{"formula": "rhombohedral Cd1 Ga1 P1 S1", "sg": "R3m", "xc": "r2SCAN", "∂E_g/∂p [meV/GPa]": 80.8, "calculated dE_g/d ln V [eV]": -5.83, "calculated direct-gap volume deformation potential a_V [eV]": -5.83, "K [GPa]": 72.1}
{"formula": "Ca2PdAu3Zn4", "sg": "P-4m2", "xc": "r2SCAN", "Pd 4d orbital occupancy per atom": 9.6, "Pd 4d-band center vs. E_F (occupied states) [eV]": -2.97, "Au 5d orbital occupancy per atom": 9.8, "Au 5d-band center vs. E_F (occupied states) [eV]": -5.04, "Zn 3d orbital occupancy per atom": 10, "Zn 3d-band center vs. E_F (occupied states) [eV]": -7.53}
{"formula": "Cu2Al5", "sg": "C2/c", "xc": "r2SCAN", "width of the hyperbolic region [eV]": 0.00, "mean imaginary part of the interband dielectric function from 800 to 2500 nm": 81}
{"formula": "thortveitite-type manganese(II) pyrophosphate", "xc": "r2SCAN+U", "electron m* (∥ a) [m₀]": 0.48, "effective electron mass in the b direction [m₀]": 0.51, "effective mass of electrons along the ab-plane normal [m₀]": 0.54}
{"formula": "pyrochlore Cd₂Re₂O₇", "xc": "r2SCAN", "intraband plasma frequency [eV]": 0.90, "root mean square (RMS) electron velocity on the Fermi surface [×10⁵ m/s]": 1.32, "product of resistivity and mean free path [×10⁻¹⁶ Ω m²]": 84.8}
{"formula": "Ta3Ru2", "sg": "P4/mmm", "xc": "r2SCAN", "minimum Ta–Ru interatomic distance [Å]": 2.73, "smallest tantalum–tantalum separation d_min [Å]": 2.80}
{"formula": "RuBrF3", "sg": "Cmmm", "xc": "r2SCAN+rVV10", "hole effective mass along c [m₀]": 1.0, "hole effective mass along the a axis [m₀]": 5.1}
{"formula": "ZnCrN2", "sg": "I-42d", "xc": "r2SCAN", "imaginary part of the interband dielectric function at 0.5 eV": 7.6, "imaginary part of the interband dielectric function at 0.75 eV": 5.6, "imaginary part of the interband dielectric function at 1 eV": 5.7, "imaginary part of the interband dielectric function at 1.25 eV": 15, "imaginary part of the interband dielectric function at 1.5 eV": 15, "imaginary part of the interband dielectric function at 2 eV": 8.8}
{"formula": "tetragonal Co1 Ru1 Sc2", "sg": "P4/mmm", "xc": "r2SCAN", "volume dependence of the magnetic moment, ∂ln m/∂ln V": 2.10, "K [GPa]": 118}
{"formula": "monoclinic KCmSiS₄", "sg": "P2₁", "xc": "r2SCAN+rVV10", "minimum Si–S interatomic distance [Å]": 2.10, "closest curium–sulfur separation [Å]": 2.82, "minimum K–S interatomic distance [Å]": 3.20}
{"formula": "orthorhombic C₁₅H₆CuN₇S", "sg": "Pmn2₁", "xc": "r2SCAN+rVV10", "density-of-states mass of conduction electrons [m₀]": 3.1, "N_C (300 K) [cm⁻³]": 1.4e+20, "energy of the next conduction band above the lowest one [eV]": 0.00, "effective mass of holes [m₀]": 2.0, "effective hole mass for density of states calculations [m₀]": 5.3, "effective density of states in the valence band at room temperature [cm⁻³]": 3.1e+20}
{"formula": "tetragonal Ag1 Bi2 Pd5", "sg": "I4/mmm", "xc": "r2SCAN", "unscreened free-carrier plasma energy ħω_p [eV]": 5.03, "minimum unscreened ħω_p over polarizations [eV]": 4.53, "negative of the ratio of the real to the imaginary part of the permittivity at 633 nm": 0.24, "absorptance averaged over the solar spectrum in the opaque limit [%]": 36, "luminous transmittance of a 10 nm thick film [%]": 20, "width of the hyperbolic region [eV]": 0.00}
{"formula": "monoclinic Cu2 Ga1 Pt8", "sg": "C2/m", "xc": "r2SCAN", "absolute value of the nuclear quadrupole coupling constant of gallium [MHz]": 9.69, "maximum gallium nuclear quadrupole resonance (NQR) frequency [MHz]": 4.90}
{"formula": "H2O", "sg": "C2221", "xc": "HSE06", "calculated electronic band gap [eV]": 6.89, "experimental value": "H2O (ice, P63/mmc): optical gap = 7.4 eV (ultraviolet absorption edge)"}
{"formula": "brezinaite (Cr₃S₄)", "xc": "HSE06", "m_e* [m₀]": 1.10}
{"formula": "Ba2MgRh4Sn3", "sg": "P-4m2", "xc": "r2SCAN", "V_zz at the Ba nucleus [×10²¹ V/m²]": -2.56, "η_Q(Ba)": 0.22, "absolute value of the nuclear quadrupole coupling constant of barium [MHz]": 14.6, "maximum barium nuclear quadrupole resonance (NQR) frequency [MHz]": 7.37, "V_zz at the Mg nucleus [×10²¹ V/m²]": 0.75, "η_Q(Mg)": 0.00}
{"formula": "monoclinic zirconium pyrophosphate", "sg": "P2₁/c", "xc": "r2SCAN", "V/N [A^3/atom]": 15.0, "experimental value": "ZrP2O7 (Pbca): volume = 14.01 Å³/atom (diffraction)"}
{"formula": "Sn4PSe3", "sg": "P2/c", "xc": "r2SCAN+rVV10", "maximum ρλ over the transport axes [×10⁻¹⁶ Ω m²]": 23.8}
{"formula": "trigonal O6 Pu1 Sr1 Y1", "sg": "P-31c", "xc": "r2SCAN+U", "Bader volume averaged over Sr sites [Å³]": 18.1, "Bader volume averaged over Y sites [Å³]": 13.1, "Bader volume averaged over Pu sites [Å³]": 13.1, "Bader volume averaged over O sites [Å³]": 16.7}
{"formula": "tetragonal Ba5 Ga1 I4", "sg": "I4/m", "xc": "r2SCAN+rVV10", "minimum Ba–Ga interatomic distance [Å]": 3.26, "minimum Ba–I interatomic distance [Å]": 3.50}
{"formula": "monoclinic Pt6 Ti1 Zn5", "sg": "C2/m", "xc": "r2SCAN", "Ti 3d orbital occupancy per atom": 2.9, "Ti 3d-band center vs. E_F (occupied states) [eV]": -3.15, "Pt 5d orbital occupancy per atom": 9.2, "Pt 5d-band center vs. E_F (occupied states) [eV]": -3.79, "Zn 3d orbital occupancy per atom": 10, "Zn 3d-band center vs. E_F (occupied states) [eV]": -7.63}
{"formula": "Mg6Zn5Ga", "sg": "Cmmm", "xc": "r2SCAN", "reflectivity for light of wavelength 450 nm [%]": 76, "reflectivity for light of wavelength 550 nm [%]": 76, "reflectivity for light of wavelength 633 nm [%]": 90, "reflectivity for light of wavelength 650 nm [%]": 91}
{"formula": "monoclinic Pu1 Rb2 Sm1 Te4", "sg": "P2/m", "xc": "r2SCAN+rVV10 shifted to the HSE06 gap", "remark": "4f levels left out", "calculated absorption onset relative to the band gap [eV]": 0.11, "direct absorption onset at α = 10 μm⁻¹ [eV]": 2.71, "α at 589 nm (direct transitions only) [per μm]": 1.1, "limiting efficiency of a 0.5-micrometre-thick solar cell based on the direct absorption spectrum [%]": 19.2}
{"formula": "tetragonal Li1 S2 Tl1", "sg": "I-42d", "xc": "r2SCAN shifted to the HSE06 gap", "refractive index extrapolated to infinite wavelength": 2.43, "ion-clamped dielectric constant": 5.89, "refractive index n (λ = 589 nm)": 2.77, "long-wavelength birefringence": 0.006, "Δn(589 nm)": 0.004, "direct absorption onset at α = 1 μm⁻¹ [eV]": 2.19}